{"formula": "beta-triberyllium dinitride", "case": "-1.5% biaxial strain in the (0001) plane", "experimental value": "Be3N2 (Ia-3): band gap = 3.8 eV (film, ellipsometry)", "xc": "optB88-vdW", "calculated direct band gap [eV]": 4.952}
{"formula": "AgCo4Ti5", "sg": "P4/mmm, no. 123", "case": "+0.5% uniaxial strain along [110]", "xc": "EAM (force field)", "remark": "doubtful: it relaxed to a cell whose proportions differ from the given one's by over 8%", "average volume per atom [Å³ per atom]": 14.9}
{"formula": "Mo5NbW4", "sg": "P4/mmm, no. 123", "xc": "GAM", "average volume per atom [Å³ per atom]": 16.0}
{"formula": "P3RbZn4", "sg": "R-3m, no. 166", "xc": "PBEsol+D3(BJ)", "remark": "without LO-TO splitting", "maximum zone-center phonon frequency (no LO-TO splitting) [cm⁻¹]": 361}
{"formula": "6H-zinc(II) sulfide", "case": "-3% uniaxial strain along [11-20]", "experimental value": "unstrained ZnS (8-layer polytype, P63mc): volume = 19.71 Å³/atom (diffraction)", "xc": "DFT-PBEsol", "average volume per atom [Å³ per atom]": 19.0}
{"formula": "GeNO2Y", "sg": "I212121, no. 24", "case": "on the lattice of YTiNO2", "xc": "DFT-r2SCAN", "electron effective mass [m_e]": 0.38}
{"formula": "Al2GeMgO6", "sg": "R-3, no. 148", "xc": "DFT-r2SCAN", "electron effective mass [m_e]": 0.44}
{"formula": "rock-salt indium(III) nitride", "experimental value": "InN (P63mc): volume = 15.39 Å³/atom (diffraction)", "xc": "MS0", "average volume per atom [Å³ per atom]": 12.6}
{"formula": "Ca2O6RhRu", "sg": "C2/m, no. 12", "xc": "DFT-r2SCAN", "average volume per atom [Å³ per atom]": 11.1}
{"formula": "C2PbSeTi4", "sg": "P-6m2, no. 187", "xc": "PET-MAD-S 1.6 (machine-learned potential)", "remark": "without LO-TO splitting", "maximum zone-center phonon frequency (no LO-TO splitting) [cm⁻¹]": 560}
{"formula": "La5O12Sn2", "sg": "C2/m, no. 12", "xc": "SevenNet-0 (machine-learned potential)", "wavenumber of the lowest-lying optical phonon at the Brillouin zone centre (negative if imaginary) [cm⁻¹]": 76.63}
{"formula": "La2S2Te", "sg": "Immm, no. 71", "xc": "DFT-PBEsol", "calculated direct band gap [eV]": 2.164}
{"formula": "BaO8V5", "sg": "P4/m, no. 83", "xc": "PET-MAD-S 1.6 (machine-learned potential)", "modulus of rigidity (Hill average) [GPa]": 106.5, "Young's modulus E in the Hill approximation [GPa]": 269.7, "stiffness matrix element C11 [GPa]": 295.1, "stiffness matrix element C12 [GPa]": 135.3, "stiffness matrix element C13 [GPa]": 96.46, "stiffness matrix element C33 [GPa]": 513.1}
{"formula": "C2TiV2", "sg": "Immm, no. 71", "xc": "DFT-HSE06", "average volume per atom [Å³ per atom]": 10.8}
{"formula": "Nb3O10V", "sg": "P1, no. 1", "case": "-1.6% biaxial strain in the (001) plane", "xc": "DFT-PBEsol", "strain energy E_s [meV/atom]": 4.364, "average in-plane stress (tensile positive) [GPa]": -3.607}
{"formula": "Au2GaMg", "sg": "Fm-3m, no. 225", "xc": "WC", "wavenumber of the lowest-lying optical phonon at the Brillouin zone centre (negative if imaginary) [cm⁻¹]": 79.90}
{"formula": "GaIn2Se2Te", "sg": "Cm, no. 8", "xc": "rev-vdW-DF2", "average volume per atom [Å³ per atom]": 30.2}
{"formula": "C2CdMgN4", "sg": "R-3m, no. 166", "xc": "PET-OMat-S (machine-learned potential)", "average volume per atom [Å³ per atom]": 12.5}
{"formula": "CsNa2Se4Ta", "sg": "I-42m, no. 121", "xc": "DFT-PBEsol", "remark": "without LO-TO splitting", "maximum zone-center phonon frequency (no LO-TO splitting) [cm⁻¹]": 273}
{"formula": "Ir5Rh3", "sg": "I-4m2, no. 119", "xc": "BEEF-vdW", "near-Fermi-level density of states (DOS, window half-width ≈ 0.2 eV) [states/eV per atom]": 1.152}
{"formula": "Ti3Si4C7", "sg": "R3m", "xc": "HLE16", "directionally averaged hole effective mass (harmonic mean) [m_e]": 0.762}
{"formula": "N8Ti3Y5", "sg": "R-3m, no. 166", "case": "-1.6% uniaxial strain along [1-100]", "xc": "PBEsol+DMFT", "largest long-lived d-shell local moment in the paramagnetic state [Bohr magnetons]": 0.083, "largest instantaneous d-shell magnetic moment [Bohr magnetons]": 1.362, "quasiparticle mass enhancement": 1.120}
{"formula": "BaCu3O4", "sg": "Cmmm, no. 65", "xc": "DFT-PBEsol", "near-Fermi-level density of states (DOS, window half-width ≈ 0.2 eV) [states/eV per atom]": 0.357, "spin polarization near the Fermi level [%]": 0.51, "largest atomic spin magnetic moment [Bohr magnetons]": 0.116}
{"formula": "CeIn2Li4Y", "sg": "P4/mmm, no. 123", "xc": "DFT-PBEsol", "remark": "doubtful", "magnetic moment [μB per atom]": 0.11}